{"compound": "BaGeAs2O8", "space_group": "C2/m", "method": "r²SCAN", "lowest optical phonon at the zone centre (negative if imaginary) [cm⁻¹]": 66.06}
{"compound": "Ti5Ga", "space_group": "Cmmm", "method": "GGA-PBEsol", "elastic Debye temperature [K]": 394.8}
{"compound": "ZrPdSn", "space_group": "F-43m", "system": "(111) in-plane biaxial strain of -1%", "method": "optB88-vdW", "volume [Å³ per atom]": 21.6, "observed": "unstrained ZrPdSn (F-43m): volume = 21.05 Å³/atom (diffraction)"}
{"compound": "TiAuAl", "space_group": "I4mm", "method": "WC", "volume [Å³ per atom]": 16.1}
{"compound": "CaCdGe", "space_group": "P4/nmm", "method": "HSE", "formation energy [eV per atom]": -0.47}
{"compound": "HP1-silicon disulfide", "system": "P = 2 GPa", "method": "HSE06+D3", "calculated smallest direct gap [eV]": 4.103}
{"compound": "BaNiAs", "space_group": "P-6m2", "method": "HSE", "density of states within about 0.2 eV of the Fermi level [states/eV per atom]": 0.349, "mean Fermi velocity [10⁵ m/s]": 6.565, "shear modulus (Hill average) [GPa]": 26.28, "Young's modulus (Hill average) [GPa]": 69.53, "elastic constant C11 [GPa]": 105.7, "elastic constant C12 [GPa]": 70.94}
{"compound": "KCa2InI6", "space_group": "R3", "method": "r²SCAN", "static dielectric constant": 8.8}
{"compound": "scandium(III) selenide", "space_group": "Immm", "method": "DFT-LDA", "volume [Å³ per atom]": 22.7}
{"compound": "RhPtAl2", "space_group": "Cmmm", "system": "keeping the RhNiAl2 lattice", "method": "HSE03", "remark": "doubtful: it relaxed to a cell whose proportions differ from the given one's by over 8%", "density of states within about 0.2 eV of the Fermi level [states/eV per atom]": 0.265, "mean Fermi velocity [10⁵ m/s]": 8.378}
{"compound": "BaSrCa2Sn2", "space_group": "Pmn2_1", "method": "HSE", "calculated smallest direct gap [eV]": 0.664}
{"compound": "ordered Sn0.3Si0.7", "space_group": "I-4m2", "system": "P = 1 GPa", "method": "HISS", "remark": "doubtful", "calculated band gap [eV]": 0.24}
{"compound": "Zn4SSe2Te", "space_group": "Amm2", "method": "Stillinger-Weber (force field)", "remark": "without LO-TO splitting", "highest zone-center phonon frequency [cm⁻¹]": 413}
{"compound": "A15 V3Au", "space_group": "Pm-3n", "method": "HSE", "lowest optical phonon at the zone centre (negative if imaginary) [cm⁻¹]": 106.4}
{"compound": "Zr2IrPtCu2Al2", "space_group": "P-4m2", "method": "HSE", "calculated band gap [eV]": 0.00}
{"compound": "Ta3Mn3Ir3AlTl2", "space_group": "Imm2", "method": "SevenNet-0 (machine-learned potential)", "volume [Å³ per atom]": 16.0}